DFT results

compound  space group  case  theory  volume [Å³ per atom]  experimental value
AuLiBa₂O₄  P4/mmm, tetragonal  -  CAM-B3LYP  16.1  -
GeHfO₃  R3m, rhombohedral  -  PET-OMAD-S+D3(BJ) (machine-learned potential)  13.6  -
NbCrC₂  Pmm2, orthorhombic  -  LDA  9.6  -
HgPtCl6  C2/m  -1.5% uniaxial strain along [001]  MACE-MPA-0+D3(BJ) (machine-learned potential)  24.8  -
antiperovskite Sr3PbO  Pm-3m  -1% biaxial strain in the (110) plane  r²SCAN+rVV10  26.7  unstrained Sr3PbO (Pm-3m): volume 27.32 Å³/atom (diffraction)
VZr₂C₃  Immm, orthorhombic  -  MS-B86bl  11.7  -
PtPdH₆  R3̄, rhombohedral  +1.6% isotropic strain within the (101̄0) plane  TM  7.9  -
GaZn₂Y₃  P4/mmm, tetragonal  -  SevenNet-0 (machine-learned potential)  23.0  -
Pd  Fm-3m  +0.75% biaxial strain in the (111) plane  PET-MAD-S 1.6 (machine-learned potential)  15.0  unstrained Pd (Fm-3m): volume 14.75 Å³/atom (diffraction)
PdSbAs  Pmn2₁, orthorhombic  +0.8% isotropic strain within the (001) plane  r²SCAN-L  21.9  -
Ti4FeNi  P4/mmm  -  AM05  13.8  -
ordered Sb₂Se₀.₅Te₂.₅  R3̄m, rhombohedral  -  LDA  30.4  -
Cu₂RhSc  P4/mmm, tetragonal  -  GGA-PBEsol  13.7  -
CoCaOS  Cmc2₁, orthorhombic  -  GGA-PBEsol  15.6  -
IF₃  Cmc2₁, orthorhombic  P = 1 GPa  HSE06+D3(BJ)  16.7  -
V₂SiMoC₄  P3m1, trigonal  -1.5% isotropic strain within the (0001) plane  SCAN+rVV10  11.2  -